DFT (PBEsol) gives hexagonal WN2 (No. 181) a volume per atom of 20.8 A^3/atom. In experiments on WN2 (R-3m), the volume is 13.18 Å³/atom (diffraction).
DFT (r2SCAN) gives ZnHgSe2 (P-4m2) a volume per atom of 26.0 A^3/atom.
DFT (PBEsol) predicts that Ca2CuSi (Amm2) has a volume per atom of 23.5 A^3/atom.
MACE-MPA-0 (machine-learned potential) gives rhombohedral Rb4MgP2 (No. 166) a volume per atom of 42.4 A^3/atom.
vdW-DF2 predicts that monoclinic SrHfV2O8 (No. 12) (-1.5% strain applied along the [001] axis) has a volume per atom of 16.2 A^3/atom.
DFT (PBEsol) gives monoclinic Mg3Cd3HfO8 (No. 12) a volume per atom of 12.3 A^3/atom.
hybrid DFT (HSE06) gives tetragonal Sr4PbO5 (No. 79) a volume per atom of 17.3 A^3/atom.
DFT (r2SCAN) predicts that tetragonal Fe3GaAl2 (No. 123) (remark: doubtful: it relaxed to a cell whose proportions differ from the given one's by over 8%) has a volume per atom of 12.6 A^3/atom.
DFT (LDA) predicts that trigonal Sn3BiSbSe6 (No. 149) has a volume per atom of 27.6 A^3/atom.
HSE12 gives Ga2Te5 (I4/m) (+1.5% uniaxial strain along [100]) a volume per atom of 33.0 A^3/atom.
DFT (r2SCAN) predicts that triclinic Ag2InAlO2Se2 (No. 1) has a volume per atom of 19.5 A^3/atom.
DFT (LDA) gives hexagonal Hf3NbN4 (No. 187) a volume per atom of 10.9 A^3/atom.
r²SCAN+rVV10 gives tetragonal Cs2NiO2 (No. 139) a volume per atom of 25.4 A^3/atom.
hybrid DFT (HSE06) gives rhombohedral In3GaSb4 (No. 166) a volume per atom of 26.9 A^3/atom.
DFT (r2SCAN) predicts that Hg2SSe (P63mc) has a volume per atom of 27.8 A^3/atom.
HSE03 predicts that trigonal Ba3PbSn2O9 (No. 164) has a volume per atom of 14.5 A^3/atom.